r²SCAN+U gives columbite-type nickel metavanadate a computed least direct gap of 2.31 eV.
r²SCAN+U predicts that La2NiPtO6 [P21/c, no. 14] has a computed least direct gap of 2.30 eV and a computed band gap with spin-orbit coupling of 2.11 eV.
r²SCAN+rVV10 predicts that rhombohedral molybdenum disulphide has a computed least direct gap of 1.80 eV.
r²SCAN+U gives CaFeF5 [P21/c, no. 14] a computed least direct gap of 3.76 eV.
r²SCAN+U gives Zn2VO(PO4)2 [I4cm, no. 108] a computed least direct gap of 3.05 eV.
r2SCAN predicts that scheelite-type BaMoO4 [I41/a] has a computed least direct gap of 4.51 eV. Experiment gives BaMoO4 (I41/a) an optical gap of 4.5 eV (scheelite, powder, ball-milled 5 h at 500 rpm, crystallite size 24 nm, UV-Vis absorption).
r²SCAN+rVV10 gives Cu(OH)Cl [P21/c, no. 14] a computed least direct gap of 0.98 eV.
r2SCAN predicts that MgSeO3·2H2O [P21/c, no. 14] has a computed least direct gap of 5.44 eV.
r2SCAN gives CaCeGeO5 [C2/c, no. 15] a computed least direct gap of 2.54 eV.
r2SCAN gives bismuth niobate [Cmc21, no. 36] a computed least direct gap of 3.15 eV and a computed band gap with spin-orbit coupling of 2.61 eV. As measured, BiNbO4 (P-1) has a band gap of 3.36 eV (powder, diffuse reflectance). As measured, BiNbO4 (phase not stated) has a band gap of 3.5 eV.
r2SCAN gives BaYCuS3 [Cmcm, no. 63] a computed least direct gap of 1.59 eV.
r²SCAN+U predicts that Ag2NiScF7 [Imm2, no. 44] has a computed least direct gap of 2.52 eV.
r²SCAN+rVV10 predicts that GeAt2 [P-3m1, no. 164] has a computed least direct gap of 1.47 eV, a computed band gap with spin-orbit coupling of 0.88 eV and a computed least direct gap with spin-orbit coupling of 0.88 eV.
r²SCAN+rVV10 gives monoclinic gallium(II) telluride a computed least direct gap of 1.33 eV and a computed band gap with spin-orbit coupling of 1.26 eV. As measured, it has a band gap of 1.65 eV (room-temperature photoluminescence peak) and a band gap of 1.8 eV (layered, 0 K).
r²SCAN+rVV10 gives PrI2Cl [Cmcm] (remark: 4f levels left out) a computed least direct gap of 2.91 eV, a computed band gap with spin-orbit coupling of 2.62 eV and a computed least direct gap with spin-orbit coupling of 2.71 eV.
r²SCAN+rVV10 gives chalcopyrite cadmium germanium arsenide a computed least direct gap of 0.16 eV. As measured, it has a band gap of 0.56 eV (295 K, infrared transmission).